According to GGA-PBE, Pt2NiTe3 (100) (space group C2/m) (slab thickness = 8.3 Å) has a near-Fermi-level density of states (DOS, window half-width ≈ 0.2 eV) of 0.544 states/eV per atom.

At the GGA-PBE level, a neutral Be vacancy in LiBeAs (space group P4/nmm) (48-atom cell) shows an average outward movement of the atoms coordinating the defect site of 0.023 angstrom and a displacement d_max of the most displaced host atom of 0.176 angstrom.

According to HSE06@PBE, an atomically thin sheet of ReAg2Cl6 (space group R-3) (2 ML) has a calculated band gap of 2.47 eV.

According to PW91, alpha-quartz silicon dioxide (space group P3221) has a calculated widest DOS gap near the Fermi level E_F of 5.880 eV and a calculated E_LUMO − E_HOMO of 5.880 eV. In the lab, SiO2 (P3221) shows a band gap of 9.0 eV (quartz, approximate).

At the GGA-PBE level, P(As) (site 1 of 4) in NbMo3As4 (space group Pm) (1 in every 16, with -1% equibiaxial strain parallel to (001) in the ordered crystal's frame) (remark: doubtful: it includes the strain energy of another functional's geometry) shows a ΔE_sub of -0.80 eV.

According to GGA-PBE, a sheet of W2MoS3Se3 (remark: doubtful) has an electron affinity (EA) of 3.73 eV.

According to BLYP, Va(C)^0 in Si3C (space group P-4m2) (Si-rich environment, 32 atoms per supercell) (remark: doubtful: it includes the strain energy of another functional's geometry) has a defect formation energy of 2.58 eV.

According to r²SCAN, As(Ge) (site 2 of 5) in SnGe (space group Imm2) (20% As-doped) has an a-axis length of 4.449 angstrom, a b of 4.378 angstrom, a unit-cell parameter c of 30.26 angstrom, a ⟨d_NN⟩ (dopant site, 4-fold coordination) of 2.695 angstrom and a relative change in volume per atom of 2.147 %.

According to GGA-PBEsol, chalcopyrite copper indium disulfide (110) (slab thickness = 7.8 Å) has an electron affinity (EA) of 4.40 eV. Experimentally, CuInS2 (chalcopyrite, I-42d) has an electron affinity of 4.04 eV.

At the HSE06@PBE level, Cd(Mg) (site 2 of 3) in Mg3Zn5O8 (space group Imm2) (1 in every 6 substituted) shows a calculated widest DOS gap near the Fermi level E_F of 2.927 eV and a calculated E_LUMO − E_HOMO of 2.927 eV.

At the GGA-PBE level, N(i)^0 in geversite (platinum diantimonide) (24-atom supercell) shows a near-Fermi-level density of states (DOS, window half-width ≈ 0.4 eV) of 0.279 states/eV per atom.

According to PBE+D3, wurtzite zinc(II) oxide has a mean atomic volume of 12.3 Å³/atom. When ZnO (P63mc) is measured, the volume is 11.90 Å³/atom (293 K, diffraction).

According to GGA-PBE, FeB-type YNi (001) (slab thickness = 5.4 Å) (remark: doubtful: the k-mesh, or the interpolation on it, may be too coarse) has a near-Fermi-level density of states (DOS, window half-width ≈ 0.2 eV) of 0.581 states/eV per atom.

According to WC, CoAg (11-20) (space group P-6m2) (slab thickness = 5.3 Å) (remark: doubtful: it includes the strain energy of another functional's geometry) has a surface energy γ of 1.50 J/m^2.

At the GGA-PBEsol level, a neutral Si interstitial in ZrSiC2 (space group R3m) (64-atom cell, from the pure elements) shows a defect formation energy of 0.68 eV.

According to PET-MAD-S 1.6 (machine-learned potential), Ba2PtAuAs2 (space group P-6m2) has an elastic constant C44 of 28.00 GPa, a Poisson's ratio (Voigt–Reuss–Hill average) of 0.282, a v_L (polycrystal) of 3.408 km s⁻¹, a speed of sound (shear waves, polycrystal) of 1.877 km s⁻¹ and a θ_D from elastic constants of 208.3 K.